Simulation summary

| Formula | Symmetry | Case | Theory | Remark | Result | experiment |
|---|---|---|---|---|---|---|
| rhombohedral VS2H | #160 | - | RPA@r2SCAN | - | energy of formation -0.70 eV per atom | - |
| orthorhombic Mg3BaO4 | #65 | - | MACE-MPA-0 (machine-learned potential) | - | volume 12.8 Å³ per atom | - |
| monoclinic Cd2Cu2Ba2Te5 | #12 | - | r²SCAN | - | volume 31.8 Å³ per atom | - |
| monoclinic VMnSe3 | #11 | +1.5% biaxial strain in the (001) plane | r²SCAN | - | density of states within about 0.2 eV of the Fermi level 0.355 states/eV per atom; largest spin moment on one atom 3.832 μB | - |
| In3GaP2As2 | Cmm2 | - | QSGW | - | theoretical band gap 1.22 eV | - |
| monoclinic KH3NBr | #4 | - | PBEsol+D3(BJ) | doubtful: it includes the strain energy of another functional's geometry | energy of formation -0.90 eV per atom | - |
| CsLi2Cl3 | P-4m2 | - | HSE06 | - | density 2.734 g/cm³; mean distance to the nearest neighbour 2.594 Å; lattice constant a 4.049 Å; lattice constant c 9.379 Å; mean distance from the Cl site to its first shell of neighbours 2.411 Å | - |
| monoclinic C10F8 | #14 | at 0.5 GPa | rVV10 | - | volume 11.6 Å³ per atom | C10F8 (P21/c) at ambient pressure: volume 11.76 Å³/atom (100 K, diffraction) |
| Pb6SiGeO2 | P4/mmm | - | HISS | - | volume 24.1 Å³ per atom | - |
| orthorhombic NiLa2As | #62 | - | HSE12 | - | density of states within about 0.4 eV of the Fermi level 0.520 states/eV per atom | - |
| tetragonal Ga2Cr2Y | #139 | - | r²SCAN | - | volume 18.5 Å³ per atom | - |
| tetragonal In2AsBi | #122 | - | SevenNet-0 (machine-learned potential) | - | shear modulus (Hill average) 10.15 GPa; Young's modulus (Hill average) 27.80 GPa; elastic constant C11 47.49 GPa; elastic constant C12 31.96 GPa; elastic constant C13 29.10 GPa; elastic constant C33 43.97 GPa | - |
| cubic Rh4Ti4Sb3As | #215 | - | HSE06 | - | theoretical band gap 1.51 eV | - |
| monoclinic tungsten oxydichloride | #12 | at 6 GPa | r2SCAN+rVV10 | - | lattice constant a 11.78 Å; lattice constant b 3.764 Å; lattice constant c 6.331 Å; density 6.662 g/cm³; mean distance to the nearest neighbour 2.144 Å; shortest distance from W to its first shell of neighbours 1.884 Å | WOCl2 (monoclinic) at ambient pressure: density 5.92 g/cm³ |
| monoclinic Sn3SSeTe | #5 | C2 order with 71% unlike pairs | AM05 | doubtful: it includes the strain energy of another functional's geometry | energy of formation -0.33 eV per atom | - |
| ilmenite-type calcium stannate | - | -3% biaxial strain in the (0001) plane | PBEsol | doubtful | hole mass (harmonic mean over directions) 2.376 m_e | - |
| MnSe5F | P1 | - | PBEsol+DMFT | - | theoretical band gap 0.00 eV | - |
| tetragonal hafnium germanate | #115 | - | PBEsol | doubtful | hole mass (harmonic mean over directions) 1.562 m_e | - |
| VNi3Se4 | P-42m | - | HSE06 | - | density of states within about 0.4 eV of the Fermi level 0.628 states/eV per atom | - |
| orthorhombic AlCu2Pt2Co | #42 | at 6 GPa | EV93 | - | density of states within about 0.2 eV of the Fermi level 0.794 states/eV per atom; spin polarisation near the Fermi level -31.18 %; largest spin moment on one atom 1.378 μB | - |
| orthorhombic Hf4Sr4O11 | #38 | on the lattice of Sr4Ti4O11 | r²SCAN | - | mean distance to the nearest neighbour 2.090 Å; mean distance from the Hf site to its first shell of neighbours 1.999 Å | - |
| tetragonal TiCu2MgO4 | #82 | - | r²SCAN | - | hole mass (harmonic mean over directions) 3.644 m_e | - |
| tetragonal RuRh6Cr | #123 | - | PBEsol | - | net moment 0.21 μB per atom | - |
| orthorhombic NiPdFe3Mn3 | #63 | - | MS-B86bl | - | density of states within about 0.4 eV of the Fermi level 0.731 states/eV per atom; spin polarisation near the Fermi level 34.80 %; largest spin moment on one atom 3.341 μB | - |
| monoclinic C3H3BrN2S3 | #11 | - | LDA | - | mean electron mass 3.50 electron masses | - |
| tetragonal Hf4N2O5 | #108 | - | HISS | - | theoretical band gap 4.76 eV | - |
| monoclinic Si5Ge6C | #6 | at 6 GPa | PBEsol | - | density of states within about 0.4 eV of the Fermi level 0.088 states/eV per atom | - |
| FeCo8 | I4/mmm | +2% uniaxial strain along [100], other dimensions held | PBEsol | - | net moment 1.73 μB per atom | - |
| monoclinic ordered Ge0.875Si0.125 | #8 | +1.5% uniaxial strain along [100] | GFN1-xTB (tight binding) | doubtful: the gap is so narrow that the bands may be crossed or inverted | theoretical smallest direct gap 0.093 eV | - |
| CeSeF | P4/nmm | on the lattice of CeSF | PBEsol | - | reflectance at 589 nm 26.93 %; refractive index at 589 nm 2.993; extinction coefficient at 589 nm 0.664; refractive index at 193 nm 2.536; extinction coefficient at 193 nm 2.185 | - |
| trigonal BeMg5S3Se3 | #156 | - | MS1 | - | hole mass (harmonic mean over directions) 0.784 m_e | - |
| tetragonal SnAl8 | #139 | - | PBEsol | - | energy of formation 0.06 eV per atom | - |